Calculated properties

Task: estimate the DFT (PBEsol) result for α-lithium nitride (ε_[0001] = +0.5%, uniaxial) (remark: without LO-TO splitting).
Answer: highest-frequency Γ mode without LO–TO splitting 671 cm⁻¹

Task: estimate the PET-OMat-S (machine-learned potential) result for monoclinic Co4SiGe3 (Pm, No. 6) (remark: without LO-TO splitting).
Answer: highest-frequency Γ mode without LO–TO splitting 372 cm⁻¹

When unstrained NbP (I41md) is measured, the highest zone-centre phonon is 391 cm⁻¹ (single crystal, Raman at room temperature).
Q: What does DFT (PBEsol) give for tetragonal niobium phosphide (I41md, No. 109) ((001) in-plane biaxial strain of -0.8%) (remark: without LO-TO splitting)?
A: The highest-frequency Γ mode without LO–TO splitting is 392 cm⁻¹.

Task: estimate the DFT (PBEsol) result for γ′-TiCo3 (remark: without LO-TO splitting).
Answer: highest-frequency Γ mode without LO–TO splitting 297 cm⁻¹

Task: estimate the MACE-MPA-0 (machine-learned potential) result for trigonal ZrNbWC3 (P3m1, No. 156) (remark: without LO-TO splitting).
Answer: highest-frequency Γ mode without LO–TO splitting 588 cm⁻¹

Q: What does PET-MAD-S 1.6 (machine-learned potential) give for tetragonal V2NbMo2C5 (I4/mmm, No. 139) (remark: without LO-TO splitting)?
A: The highest-frequency Γ mode without LO–TO splitting is 654 cm⁻¹.

Task: estimate the DFT (PBEsol) result for cubic Ta2MoLi (Fm-3m, No. 225) (remark: without LO-TO splitting).
Answer: highest-frequency Γ mode without LO–TO splitting 460 cm⁻¹

Experiment gives WSSe (P3m1) a highest zone-centre phonon of 422 cm⁻¹ (film, 1 layer, 10 K, Raman).
Q: What does r2SCAN+D3(BJ) give for 2H-WSSe (P63mc, No. 186) (remark: without LO-TO splitting)?
A: The highest-frequency Γ mode without LO–TO splitting is 423 cm⁻¹.

Q: What does DFT (PBEsol) give for γ-titanium aluminide (lattice parameters set to TiGa values) (remark: without LO-TO splitting)?
A: The highest-frequency Γ mode without LO–TO splitting is 343 cm⁻¹.

Q: What does DFT (PBE) give for AlTaO4 (R-3m) (remark: without LO-TO splitting)?
A: The highest-frequency Γ mode without LO–TO splitting is 681 cm⁻¹.

Q: What does PET-OMAD-S (machine-learned potential) give for K3Cl2Br (I4/mmm) (remark: without LO-TO splitting)?
A: The highest-frequency Γ mode without LO–TO splitting is 140 cm⁻¹.

Task: estimate the PET-OMAD-S (machine-learned potential) result for rhombohedral LiHTa2O6 (R3, No. 146) (remark: without LO-TO splitting).
Answer: highest-frequency Γ mode without LO–TO splitting 1255 cm⁻¹

In the lab, unstrained PtSb2 (Pa-3) shows a highest zone-centre phonon of 202 cm⁻¹ (single crystal, 295 K, far-infrared reflectivity).
Q: What does DFT (PBE) give for cubic platinum diantimonide (Pa-3, No. 205) (lattice parameters set to PtBi2 values) (remark: without LO-TO splitting)?
A: The highest-frequency Γ mode without LO–TO splitting is 154 cm⁻¹.

Task: estimate the PET-OMat-S (machine-learned potential) result for Ge5SiN8 (R-3m) (remark: without LO-TO splitting).
Answer: highest-frequency Γ mode without LO–TO splitting 809 cm⁻¹

Task: estimate the MACE-MPA-0 (machine-learned potential) result for hexagonal HfNbNi6 (P-6m2, No. 187) (remark: without LO-TO splitting).
Answer: highest-frequency Γ mode without LO–TO splitting 231 cm⁻¹

Q: What does SevenNet-l3i5 (machine-learned potential) give for tetragonal NaMgSb (P4/nmm, No. 129) ((001) in-plane biaxial strain of -1.2%) (remark: without LO-TO splitting)?
A: The highest-frequency Γ mode without LO–TO splitting is 224 cm⁻¹.

Task: estimate the RPBE+D3 result for SnSiC2 (R3m) (+2.4% biaxial strain in the (0001) plane) (remark: without LO-TO splitting).
Answer: highest-frequency Γ mode without LO–TO splitting 780 cm⁻¹

Task: estimate the MACE-MPA-0 (machine-learned potential) result for HfW2NbC4 (Pmm2) (remark: without LO-TO splitting).
Answer: highest-frequency Γ mode without LO–TO splitting 615 cm⁻¹

Q: What does PET-OMat-S (machine-learned potential) give for hexagonal Sc3NTe3 (P-62m, No. 189) (remark: without LO-TO splitting)?
A: The highest-frequency Γ mode without LO–TO splitting is 624 cm⁻¹.

Task: estimate the DFT (LDA) result for rhombohedral Hg2Zn5S6Te (R3m, No. 160) (remark: without LO-TO splitting).
Answer: highest-frequency Γ mode without LO–TO splitting 356 cm⁻¹

Experiment gives NaO (P-62m) a highest zone-centre phonon of 793 cm⁻¹ (powder, Raman spectroscopy).
Q: What does MACE-MPA-0 (machine-learned potential) give for tetragonal sodium peroxide (P42/mmc, No. 131) (remark: without LO-TO splitting)?
A: The highest-frequency Γ mode without LO–TO splitting is 334 cm⁻¹.

Q: What does DFT (LDA) give for KAg2Cl3 (Immm) (remark: without LO-TO splitting)?
A: The highest-frequency Γ mode without LO–TO splitting is 264 cm⁻¹.

Task: estimate the MACE-MPA-0 (machine-learned potential) result for Hf2NbTi5Si8 (Pmm2) (remark: without LO-TO splitting).
Answer: highest-frequency Γ mode without LO–TO splitting 369 cm⁻¹

Task: estimate the PW91 result for AlB2-type zirconium diboride (P6/mmm, No. 191) ((0001) in-plane biaxial strain of -3.6%) (remark: without LO-TO splitting).
Answer: highest-frequency Γ mode without LO–TO splitting 911 cm⁻¹